Computed values

Task: estimate the r²SCAN+rVV10 result for KVF6 [R-3].
Answer: average volume per atom 13 Å3/atom

Q: What does r2SCAN give for BaNi2P2 [I4/mmm]?
A: The average volume per atom is 18 Å3/atom.

Task: estimate the r2SCAN result for ZrTi$_2$O [Cmmm].
Answer: average volume per atom 15 Å3/atom

Q: What does r2SCAN give for CaIn$_2$P$_2$ [P6$_3$/mmc]?
A: The average volume per atom is 25 Å3/atom.
Measurements on it find a volume of 24.39 Å³/atom (90 K, diffraction).

Task: estimate the r2SCAN result for K$_2$ThV$_2$O$_8$ [R$\bar{3}$m].
Answer: average volume per atom 15 Å3/atom

Q: What does PBE give for ZnSnTeO6 [P312]?
A: The average volume per atom is 12 Å3/atom.

Q: What does r²SCAN+rVV10 give for BaPtBi [P6$_3$/mmc]?
A: The average volume per atom is 31 Å3/atom.

Task: estimate the r²SCAN+U result for Li$_3$FeF$_6$ [R3].
Answer: average volume per atom 10 Å3/atom

Q: What does r2SCAN give for Ru2CrTiAs2 [No. 160]?
A: The average volume per atom is 16 Å3/atom.

Task: estimate the r2SCAN result for RbYH$_4$ [R$\bar{3}$m].
Answer: average volume per atom 17 Å3/atom

Q: What does r²SCAN+rVV10 give for KTlTe2 [I4/mcm]?
A: The average volume per atom is 34 Å3/atom.

Q: What does r²SCAN+rVV10 give for KYCdTe$_3$ [Cmcm]?
A: The average volume per atom is 34 Å3/atom.

Q: What does r²SCANh give for Rb$_2$UTiO$_6$ [R3m]?
A: The average volume per atom is 14 Å3/atom.

Task: estimate the r2SCAN result for Rb$_3$TeO$_3$F$_3$ [R3].
Answer: average volume per atom 19 Å3/atom

Task: estimate the r2SCAN result for In(SH)S [P3m1].
Answer: average volume per atom 20 Å3/atom

Task: estimate the r2SCAN result for NaCaIBr2 [Cmcm].
Answer: average volume per atom 32 Å3/atom

Q: What does r2SCAN give for KSeO$_2$Cl [P2$_1$/m]?
A: The average volume per atom is 22 Å3/atom.

Task: estimate the r²SCAN+rVV10 result for CuZnTlP$_4$ [F222].
Answer: average volume per atom 19 Å3/atom

Q: What does PBEsol give for KCaF$_3$ [R3c]?
A: The average volume per atom is 17 Å3/atom.

Q: What does r2SCAN give for Rb$_2$Li$_2$HfSe$_4$ [P4$_2$/mcm]?
A: The average volume per atom is 30 Å3/atom.

Q: What does optB86b-vdW give for ThH2Br2 [No. 186]?
A: The average volume per atom is 19 Å3/atom.

Q: What does r2SCAN give for YNiGe$_3$ [Cmmm]?
A: The average volume per atom is 18 Å3/atom.

Q: What does r2SCAN give for LiCaAlF6 [P-31c]?
A: The average volume per atom is 12 Å3/atom.
As measured, it has a volume of 11.63 Å³/atom (diffraction).

Task: estimate the r2SCAN result for CaPb [P4/mmm].
Answer: average volume per atom 29 Å3/atom